rock-salt HfN (Fm-3m), -3% uniaxial strain along [001]
functional: RPBE
lowest optical-branch frequency at the BZ center (negative for an imaginary mode): 467.6 cm⁻¹

low cristobalite (SiO2), +2% isotropic strain within the (100) plane
functional: non-SCC DFTB (tight binding)
atomic volume: 14.1 Å^3/atom
observed: unstrained SiO2 (P41212): volume = 14.27 Å³/atom (296 K, diffraction)

L12 Pt3Sc
functional: DFT-PBE
electronic density of states near the Fermi level (within about 0.2 eV): 0.712 states/eV per atom
Fermi-surface average of vF: 3.781 10⁵ m/s

Pt3CoGe2Si2 (Pm, no. 6), in the CoNi3Ge2Si2 lattice
functional: DFT-PBE
electronic density of states near the Fermi level (within about 0.2 eV): 0.235 states/eV per atom

Ni2Pd2Co3 (R3m, no. 160)
functional: rVV10
remark: doubtful: it includes the strain energy of another functional's geometry
E_form: 0.09 eV atom⁻¹

NiTlCs2F6 (Fm-3m, no. 225)
functional: PET-OMat-S (machine-learned potential)
polycrystalline longitudinal sound velocity: 3.656 km/s
polycrystalline transverse sound velocity: 1.973 km/s
θD from elastic constants: 248.8 K

B2 ZrCu
functional: DFT-PBE
electronic density of states near the Fermi level (within about 0.2 eV): 1.417 states/eV per atom
Fermi-surface average of vF: 2.917 10⁵ m/s
max. atomic spin moment ms: 0.000 Bohr magnetons

Pb6S5Se (C2/m, no. 12), at 4 GPa
functional: DFT (LDA)
atomic volume: 23.5 Å^3/atom

AlIn3Sc2N6 (Pm, no. 6), +2% uniaxial strain parallel to [100]
functional: SevenNet-l3i5 (machine-learned potential)
total energy per atom referenced to zero strain: 1.069 meV/atom
stress along the uniaxial loading direction (positive for tension): 0.385 GPa

Al2CoRh (Fm-3m, no. 225)
functional: SevenNet-0 (machine-learned potential)
remark: without LO-TO splitting
ω_max(Γ): 283 cm⁻¹

ordered ZnS0.8Te0.2 (I-4m2, no. 119), +1% isotropic strain within the (001) plane
functional: DFT-PBEsol
remark: doubtful
harmonic mean of the directional hole effective masses: 0.469 m0

GaN5O14 (I-4, no. 82), +4.5% isotropic strain within the (001) plane
functional: PBEsol+D3(BJ)
calculated lowest direct band-gap energy E_dir: 1.089 eV